| formula | space group | method | result | measured |
|---|---|---|---|---|
| YCo2Sb2 | I4/mmm | r2SCAN | interband ε2 at 0.5 eV 21; interband ε2 at 0.75 eV 23; interband ε2 at 1 eV 21; interband ε2 at 1.25 eV 22; interband ε2 at 1.5 eV 18; interband ε2 at 2 eV 15 | - |
| GeMnTe4 | P2/m | r2SCAN+rVV10 | elastic tensor component C44 20.7 GPa; elastic tensor component C55 14.2 GPa; elastic tensor component C66 9.5 GPa; elastic tensor component C15 -6.1 GPa; elastic tensor component C25 -2.7 GPa; elastic tensor component C35 -12.6 GPa | - |
| BiVSe2 | C2 | r2SCAN | abs(m_spin) on V (SOC) 1.77 Bohr magnetons | - |
| Ca3O10SeTe2 | P21 | HSE06 | computed Eg 5.22 eV | - |
| AgGe5Te6 | C2/m | r2SCAN+rVV10 | spectral extent of optical hyperbolicity 0.00 eV; interband ε2 averaged over 800–2500 nm 48 | - |
| Hg2Pt3S6Sn | P-3m1 | r2SCAN | first-neighbor distance r(Pt–S) 2.36 Å; first-neighbor distance r(Sn–S) 2.60 Å; first-neighbor distance r(Hg–Pt) 2.87 Å | - |
| Al2La6Y | C2/m | r2SCAN | shear modulus G 17.4 GPa; modulus of elasticity in tension 44.4 GPa; Poisson's coefficient ν 0.27; crystallographic density Dx 5.46 g/cm^3; bulk modulus of elasticity 32.0 GPa; universal anisotropy index A^U 1.3 | - |
| monoclinic potassium hexabromotellurate | P21/c | r2SCAN+rVV10 | cell volume per atom 33.0 Å^3/atom | volume 33.61 Å³/atom (diffraction) |